DFT results

Q: What does PBEsol give for ZnSiO$_3$ (Pbcm, #57)?
A: The conduction-band effective mass is 0.46 m_e.

Task: estimate the PBE result for Sn$_6$V$_6$Y (P6/mmm, #191).
Answer: average volume per atom 18.7 A^3/atom

Task: estimate the revPBE result for Pt$_3$RuZr$_4$Si$_4$ (Pm, #6) (+3% uniaxial strain along [010]).
Answer: electronic density of states near the Fermi level (within about 0.4 eV) 0.534 states/eV per atom

Q: What does PBE give for TlMgLi$_2$ (Fm$\bar{3}$m, #225) (remark: without LO-TO splitting)?
A: The highest phonon wavenumber at q = 0 (without LO–TO splitting) is 306 1/cm.

Q: What does r2SCAN give for CuSrSb (F$\bar{4}$3m, #216) (remark: doubtful: the gap is so narrow that the bands may be inverted)?
A: The conduction-band effective mass is 0.35 m_e.

Q: What does PET-MAD-S 1.6+D3(BJ) (machine-learned potential) give for SnC (R3m, #160) (-0.75% biaxial strain in the (0001) plane)?
A: The strain energy is 1.955 meV atom⁻¹ and the direction-averaged in-plane stress σ$_{ip}$ (positive for tension) is -2.627 GPa.

Q: What does PBE give for CoPtGeSi (Pm, #6) (+3% biaxial strain in the (100) plane)?
A: The electronic density of states near the Fermi level (within about 0.2 eV) is 0.200 states/eV per atom.

Task: estimate the PBEsol result for Nb$_2$TaZrN$_4$ (Pmm2, #25) (+1.2% biaxial strain in the (001) plane).
Answer: average volume per atom 10.9 A^3/atom

Q: What does PET-OMat-S (machine-learned potential) give for Fe2CoMn (R-3m)?
A: The average volume per atom is 10.5 A^3/atom.

Task: estimate the rev-vdW-DF2 result for MnPS$_3$ (C2/m, #12) (+3.6% shear strain between [010] and [100]).
Answer: net magnetic moment μ 0.00 μB/atom

Task: estimate the SevenNet-l3i5 (machine-learned potential) result for Al$_2$In (P$\bar{3}$m1, #164) (remark: doubtful: it relaxed to a cell whose proportions differ from the given one's by over 8%).
Answer: elastic stiffness constant C$_{11}$ 74.64 GPa, elastic stiffness constant C$_{12}$ 64.02 GPa, elastic stiffness constant C$_{13}$ 68.01 GPa, elastic stiffness constant C$_{33}$ 89.40 GPa and elastic stiffness constant C$_{44}$ 1.03 GPa

Task: estimate the PBEsol result for GaIn$_2$PAs$_2$ (P3m1, #156).
Answer: minimum optical phonon frequency ω$_{min}$ at the Γ point (imaginary modes negative) 45.37 1/cm

Task: estimate the rev-vdW-DF2 result for NbFeSe$_4$ (P2/m, #10) (at 3 GPa).
Answer: electronic density of states near the Fermi level (within about 0.2 eV) 0.572 states/eV per atom, spin polarization around the Fermi energy -33.25 % and largest on-site spin moment 0.697 Bohr magnetons

Task: estimate the HSE06+D3(BJ)-ATM result for In$_4$N$_3$Sb (P3m1, #156).
Answer: calculated energy band gap 0.00 eV

Q: What does r2SCAN give for a sheet of HfSTe (+2.4% biaxial strain in its plane) (remark: doubtful)?
A: The CBM depth below vacuum is 4.59 eV.

Q: What does PBEsol give for MnTiLa$_2$S$_6$ (Fm$\bar{3}$m, #225)?
A: The net magnetic moment μ is 0.28 μB/atom.

Q: What does RPBE give for NiCoSi$_4$ (P4/mmm, #123) (-3.6% biaxial strain in the (001) plane)?
A: The calculated energy band gap is 0.00 eV.

Q: What does PBEsol give for zinc-blende GaAs (F-43m)?
A: The average volume per atom is 23.0 A^3/atom.
In the lab, it shows a volume of 22.59 Å³/atom (diffraction).

Task: estimate the PET-MAD-S 1.6 (machine-learned potential) result for NiFeB$_2$ (Pmn2$_1$, #31) (-1.2% biaxial strain in the (001) plane).
Answer: strain energy 3.157 meV atom⁻¹ and direction-averaged in-plane stress σ$_{ip}$ (positive for tension) -5.479 GPa

Q: What does MACE-MPA-0 (machine-learned potential) give for TaCrC2 (R-3m)?
A: The B$_0$ is 279 GPa.

Q: What does revPBE+D3 give for a freestanding sheet of CdCaCl$_4$ (+1.5% uniaxial strain in its plane, at right angles to a shortest lattice vector)?
A: The CBM depth below vacuum is 3.99 eV.

Task: estimate the RPBE result for MgSiO3 (R3c) (+1.2% biaxial strain in the (0001) plane).
Answer: conduction-band effective mass 0.43 m_e

Task: estimate the PBEsol result for Al$_2$PtIr (P4/mmm, #123) (+3% biaxial strain in the (001) plane) (remark: doubtful).
Answer: mean carrier speed at the Fermi energy 7.071 10⁵ m/s

Q: What does SevenNet-l3i5 (machine-learned potential) give for AlInGa2O6 (R3)?
A: The minimum optical phonon frequency ω$_{min}$ at the Γ point (imaginary modes negative) is 144.2 1/cm.